DFT results

Formula & Space group & System & Theory & Remark & Result & measured \\
\hline
rock salt cerium monoantimonide & - & - & DFT-PBEsol & - & formation enthalpy -0.97 eV atom⁻¹ & formation enthalpy -252 kJ/mol (calorimetry) \\
hexagonal Hf$_{3}$Pt$_{2}$NiAl$_{3}$ & P-62m, No. 189 & (10-10) surface, 6.1 Å thick film & DFT-r2SCAN & - & average nearest-neighbour interatomic distance 2.577 Å; slab thickness between the outermost nuclei 4.552 Å; minimum nearest-neighbour distance 2.414 Å & - \\
orthorhombic molybdic anhydride & Pnna, No. 52 & neutral V$_\text{Mo}$ defect, 32-atom cell, O-rich growth conditions & DFT-PBEsol & - & E$_{form}$ 2.88 eV & - \\
beta-trisilicon tetranitride & - & neutral Si$_\text{i}$ defect, 28-atom cell, N-rich growth conditions & DFT (LDA) & doubtful: it includes the strain energy of another functional's geometry & E$_{form}$ 9.44 eV & - \\
monoclinic Ca$_{2}$HfPbO$_{6}$ & P2$_{1}$/c, No. 14 & (010) surface, 5.8 Å thick film & HISS & - & ionization potential 7.05 eV & - \\
tetragonal Sn$_{2}$TiO$_{4}$ & P4$_{2}$/mbc, No. 135 & Tl$_\text{Sn}$ defect, on 1 of 8 sublattice sites & DFT-r2SCAN & - & cell parameter along the c axis 5.945 Å; average distance from the dopant site to its 3 nearest neighbors 2.480 Å; ΔV$_{atom}$/V$_{atom}$ -1.322 % & - \\
monoclinic Ba$_{4}$AlInSn$_{2}$As$_{2}$ & Pm, No. 6 & - & vdW-DF & - & formation enthalpy -0.89 eV atom⁻¹ & - \\
hexagonal WRh$_{3}$ & P6$_{3}$/mmc, No. 194 & Ga$_\text{W}$ defect, Ga doping level: 8.33% & TASK & - & electronic DOS in a window of about ±0.4 eV centered on the Fermi energy 0.652 states/eV per atom & - \\
tetragonal Rb$_{2}$MgCl$_{2}$Br$_{2}$ & I4/mmm, No. 139 & (100) surface, 12.5 Å thick film & HSEsol & - & electron affinity χ 1.71 eV & - \\
trigonal MgCdSSe & P3m1, No. 156 & neutral H$_\text{i}$ defect, 48-atom host supercell & TASK & - & net μ$_{spin}$ per cell 1 μ_B; max. atomic spin moment m$_{s}$ 0.173 μ_B & - \\
tetragonal ordered In$_{0.2}$Al$_{0.8}$N & I-4, No. 82 & - & DFT-PBEsol & - & cell volume per atom 11.3 Å³ per atom & - \\
rhombohedral V$_{3}$RuTe$_{6}$ & R-3, No. 148 & - & DFT-r2SCAN & not the ground state; doubtful: the cell and its end members may not have kept one structure & Ru$_{2}$Te$_{3}$–V$_{2}$Te$_{3}$ mixing energy (R-3 endmembers as reference) 22.91 meV/atom & - \\
Fe8Al2Si & C2/m & (100) surface, 5.0 Å film & DFT-r2SCAN & - & work function φ 4.05 eV & - \\
trigonal Sn$_{3}$PtS$_{6}$Se$_{2}$ & P3m1, No. 156 & P$_\text{Se}$ defect (next to 3 Pt), on 1 of 6 sublattice sites & HSE06+D3(BJ) & - & energy of substitution 0.93 eV & - \\
MgCo6GaC2 & Fm-3m & neutral Mg vacancy, 40-atom cell & HSEsol & - & electronic DOS in a window of about ±0.4 eV centered on the Fermi energy 0.235 states/eV per atom; spin polarization around the Fermi energy 11.24 %; net μ$_{spin}$ per cell 34 μ_B; max. atomic spin moment m$_{s}$ 1.626 μ_B & - \\
triclinic BiSb$_{5}$Se$_{6}$Te$_{3}$ & P1, No. 1 & neutral V$_\text{Se}$ defect (site 6 of 6), 30-atom host supercell & r2SCAN+D3(BJ) & - & calculated maximum bandgap in the neighbourhood of the Fermi energy 0.371 eV; calculated occupied-unoccupied gap 0.371 eV & - \\
γ-trititanium pentaoxide & - & - & r2SCAN+rVV10 & - & electronic DOS in a window of about ±0.4 eV centered on the Fermi energy 0.671 states/eV per atom & - \\
hexagonal Zr$_{2}$NiZn$_{3}$ & P6$_{3}$/mmc, No. 194 & (10-10) surface, 4.4 Å thick film & DFT-HSE06 & - & work function φ 3.41 eV & - \\
orthorhombic RuZnCd$_{5}$ & Immm, No. 71 & - & DFT (LDA) & - & calculated E$_{gap}$ 0.00 eV & - \\
cubic ordered Ba$_{0.75}$Ca$_{0.25}$ & Fm-3m, No. 225 & - & HISS & - & electronic DOS in a window of about ±0.4 eV centered on the Fermi energy 1.269 states/eV per atom & - \\
WMo3P6As2 & Cm & Ge substituting for P (site 2 of 6), 1 in 18 & BEEF-vdW & - & electronic DOS in a window of about ±0.4 eV centered on the Fermi energy 0.231 states/eV per atom & - \\
hexagonal CaIn$_{3}$ & P6$_{3}$/mmc, No. 194 & - & r2SCAN+SOC & - & electronic DOS in a window of about ±0.4 eV centered on the Fermi energy 0.481 states/eV per atom & - \\
tetragonal Y$_{4}$N$_{3}$ & I4/mmm, No. 139 & (100) surface, 12.2 Å thick film & DFT-HSE06 & - & work function φ 1.90 eV & - \\
RuFeP2 & Pmc21 & neutral P-on-Ru antisite, 32-atom cell, from the pure elements & DFT-r2SCAN & doubtful & E$_{form}$ 3.72 eV & - \\